Computed values

At the r²SCAN level, In4N3Sb in #25 shows a volume of 19.2 Å³ per atom. At the PW91 level, HgGeSb2Te5 in #156 (remark: doubtful: it includes the strain energy of another functional's geometry) shows an energy of formation of -0.09 eV per atom. In the lab, RuP2 (Pnnm) shows a volume of 14.42 Å³/atom (diffraction). According to GGA-PBEsol, marcasite ruthenium diphosphide has a volume of 14.3 Å³ per atom. At the SevenNet-0 (machine-learned potential) level, AuCuSn2 in #44 ((010) plane strained biaxially by +2%) shows a volume of 22.0 Å³ per atom. At the PET-OMat-S+D3(BJ) (machine-learned potential) level, ScInN2 in R-3m shows an elastic constant C44 of 86.08 GPa. At the GGA-PBE level, zinc selenogallate in #82 (in the ZnIn2Se4 lattice) shows a mean distance to the nearest neighbour of 2.519 Å and a mean distance from the Ga site to its 4 nearest neighbours of 2.511 Å. In the lab, TmMg (Pm-3m) shows a volume of 25.47 Å³/atom (diffraction). At the PBE+D3+U level, TmMg in #221 shows a volume of 27.7 Å³ per atom. According to rigid-ion Morse (force field), Ti2SnO6 in C222 (remark: without LO-TO splitting) has a top optical phonon of 947 cm⁻¹. According to r²SCAN, Na2SnCSiO7 in #11 has a mean electron mass of 0.59 electron masses. At the GGA-PBE level, TaRu2N3 in #164 (9 GPa) (remark: doubtful) shows a density of states within about 0.2 eV of the Fermi level of 0.301 states/eV per atom. According to HSE06@PBE, Zr3PtS8 in #166 ((11-20) plane strained biaxially by -3%) has a calculated band gap of 0.98 eV. According to r²SCAN, NbMo in #74 has a density of states within about 0.2 eV of the Fermi level of 0.589 states/eV per atom and a mean Fermi velocity of 6.871 10⁵ m/s.